Simulation summary

Br2 Cl2 In2 Pb1 (C2/m), -2.4% biaxial strain in the (001) plane by MS1 -> calculated minimum vertical band gap 2.115 eV
Na2 O3 Pd1 (C2/m) by QSGW -> calculated minimum vertical band gap 3.791 eV
fcc argon (Fm3̄m) by HSE06+D3 -> calculated minimum vertical band gap 10.16 eV, Voigt–Reuss–Hill shear modulus 1.04 GPa, Young's modulus E in the Hill approximation 2.66 GPa, c11 2.84 GPa, c12 1.59 GPa, c44 1.46 GPa [measured: band gap = 14.2 eV (exciton series limit in absorption and reflection), shear modulus = 1 GPa (solid, 76.8 K, Hill average of single-crystal elastic constants), Young's modulus = 3.5 GPa (solid, 0 K), C11 = 4.39 GPa (solid, single crystal, 0 K, ultrasonic pulse echo), C12 = 1.37 GPa (solid, single crystal, 80 K), C44 = 2 GPa (fcc, adiabatic, low temperature)]
F1 Ga1 S1 (P3m1), at 2 GPa by GW (G₀W₀@r²SCAN) -> calculated minimum vertical band gap 5.514 eV